Within MACE-MPA-0 (machine-learned potential), ZrWAlC (space group P6₃mc, no. 186) is found to have a Voigt–Reuss–Hill shear modulus of 83.84 GPa, a Hill Young's modulus E_H of 212.8 GPa, a c11 of 262.1 GPa, a c12 of 103.0 GPa, a c13 of 105.4 GPa and a c33 of 233.1 GPa.

zircon-type YAsO₄ was studied in PET-OMAD-S (machine-learned potential), where its Voigt–Reuss–Hill shear modulus equals 56.67 GPa, its Hill Young's modulus E_H equals 148.8 GPa, its c11 equals 232.2 GPa, its c12 equals 44.14 GPa, its c13 equals 90.84 GPa and its c33 equals 307.7 GPa.

In the lab, Al (Fm-3m) shows a shear modulus of 25 GPa (approximate), a Young's modulus of 69 GPa (bulk), a Poisson's ratio of 0.35 (refined aluminium), a longitudinal speed of sound of 6.38 km/s, a transverse speed of sound of 3.04 km/s (polycrystal, 295 K) and a Debye temperature of 428 K (low-temperature value). Within r2SCAN meta-GGA, alpha-Al (remark: doubtful) is found to have a Voigt–Reuss–Hill shear modulus of 40.47 GPa, a Hill Young's modulus E_H of 106.0 GPa, a Poisson's ratio (Voigt–Reuss–Hill average) of 0.309, a polycrystalline P-wave velocity of 7.218 km/s, a transverse elastic wave velocity in the polycrystal of 3.793 km/s and a θ_D^el of 501.9 K.

In experiments on ZnSe (F-43m), the shear modulus is 29.1 GPa, the Young's modulus is 67.2 GPa (cubic), the C11 is 80.96 GPa (cubic, single crystal, 298 K, constant E), the C12 is 52.4 GPa (zinc blende) and the C44 is 44.05 GPa (single crystal). Within DFT (PBEsol), zinc blende ZnSe (space group F4̄3m, no. 216) is found to have a Voigt–Reuss–Hill shear modulus of 28.72 GPa, a Hill Young's modulus E_H of 75.22 GPa, a c11 of 89.51 GPa, a c12 of 53.93 GPa and a c44 of 39.60 GPa.

Within PET-OMAD-S (machine-learned potential), Li2AuGa (space group F-43m) is found to have a Voigt–Reuss–Hill shear modulus of 28.89 GPa, a Hill Young's modulus E_H of 75.84 GPa, a c11 of 81.37 GPa, a c12 of 60.46 GPa, a c44 of 55.37 GPa and a Poisson's ratio (Voigt–Reuss–Hill average) of 0.313.

Within DFT (PBEsol), C15 NaPt₂ is found to have a Voigt–Reuss–Hill shear modulus of 77.04 GPa, a Hill Young's modulus E_H of 195.8 GPa, a c11 of 219.7 GPa, a c12 of 103.6 GPa, a c44 of 93.16 GPa and a Poisson's ratio (Voigt–Reuss–Hill average) of 0.271.

As measured, TiCu (amorphous) has a Young's modulus of 96.7 GPa (293 K). Within PET-OMAD-S (machine-learned potential), gamma-TiCu is found to have a Voigt–Reuss–Hill shear modulus of 62.07 GPa, a Hill Young's modulus E_H of 161.1 GPa, a c11 of 176.9 GPa, a c12 of 127.6 GPa, a c13 of 97.95 GPa and a c33 of 196.4 GPa.

Ba2AsCl (space group R-3m) was studied in DFT (PBEsol), where its Voigt–Reuss–Hill shear modulus equals 16.23 GPa, its Hill Young's modulus E_H equals 40.89 GPa, its c11 equals 56.97 GPa, its c12 equals 18.90 GPa and its c13 equals 19.79 GPa.

CaGaGeH (space group P3m1, no. 156) was studied in DFT (PBEsol), where its Voigt–Reuss–Hill shear modulus equals 43.18 GPa, its Hill Young's modulus E_H equals 103.2 GPa, its c11 equals 151.2 GPa, its c12 equals 41.92 GPa and its c13 equals 22.57 GPa.

When SrF2 (Fm-3m) is measured, the shear modulus is 35 GPa (cubic, polycrystal, 293 K), the Young's modulus is 89 GPa, the C11 is 124 GPa (cubic, single crystal, 298 K), the C12 is 44.6 GPa (at room temperature, on a single crystal) and the C44 is 31.28 GPa (fluorite, single crystal, 300 K, ultrasonic). cubic SrF2 (space group Fm-3m) was studied in PET-OMAD-S (machine-learned potential), where its Voigt–Reuss–Hill shear modulus equals 35.47 GPa, its Hill Young's modulus E_H equals 91.76 GPa, its c11 equals 127.7 GPa, its c12 equals 47.17 GPa, its c44 equals 32.60 GPa and its frequency of the highest optical mode at Γ in the computed cell equals 347.2 cm⁻¹.

HgZnS₂ (space group R3m, no. 160) was studied in DFT (PBEsol), where its Voigt–Reuss–Hill shear modulus equals 22.39 GPa, its Hill Young's modulus E_H equals 60.39 GPa, its c11 equals 96.67 GPa, its c12 equals 47.38 GPa and its c13 equals 48.36 GPa.

Within DFT (PBEsol), LuCuS₂ (space group P3m1, no. 156) is found to have a Voigt–Reuss–Hill shear modulus of 38.82 GPa, a Hill Young's modulus E_H of 101.7 GPa, a c11 of 155.5 GPa, a c12 of 57.09 GPa and a c13 of 54.17 GPa.

Within DFT (PBEsol), TlYS₂ (space group R3̄m, no. 166) is found to have a Voigt–Reuss–Hill shear modulus of 29.40 GPa, a Hill Young's modulus E_H of 74.11 GPa, a c11 of 92.39 GPa, a c12 of 26.60 GPa and a c13 of 33.90 GPa.

As measured, AgCl (Fm-3m) has a shear modulus of 8.1 GPa (rocksalt), a Young's modulus of 20 GPa, a C11 of 60.1 GPa (NaCl type, single crystal, 298 K), a C12 of 36.2 GPa (single crystal, 293 K, ultrasonic) and a C44 of 6.25 GPa (NaCl structure, single crystal, 298 K). Within PET-OMAD-S (machine-learned potential), rock salt AgCl (space group Fm3̄m, no. 225) is found to have a Voigt–Reuss–Hill shear modulus of 7.98 GPa, a Hill Young's modulus E_H of 22.80 GPa, a c11 of 75.24 GPa, a c12 of 42.49 GPa, a c44 of 4.71 GPa and a frequency of the highest optical mode at Γ in the computed cell of 187.5 cm⁻¹.

RuPdSi2 (space group P4/mmm) was studied in PET-OMat-S (machine-learned potential), where its Voigt–Reuss–Hill shear modulus equals 39.21 GPa, its Hill Young's modulus E_H equals 109.9 GPa, its c11 equals 295.0 GPa, its c12 equals 118.0 GPa, its c13 equals 157.4 GPa and its c33 equals 221.9 GPa.

Measurements on Mg2Ge (Fm-3m) at ambient pressure find a shear modulus of 46.8 GPa (Voigt average from measured stiffnesses), a C11 of 118 GPa (single crystal, 298 K, adiabatic), a C12 of 23 GPa (single crystal, 298 K, adiabatic) and a C44 of 46.5 GPa (sound velocities). antifluorite Mg₂Ge (at 3 GPa) was studied in PET-OMAD-S (machine-learned potential), where its Voigt–Reuss–Hill shear modulus equals 38.75 GPa, its Hill Young's modulus E_H equals 95.12 GPa, its c11 equals 109.2 GPa, its c12 equals 32.58 GPa, its c44 equals 39.04 GPa and its Poisson's ratio (Voigt–Reuss–Hill average) equals 0.227.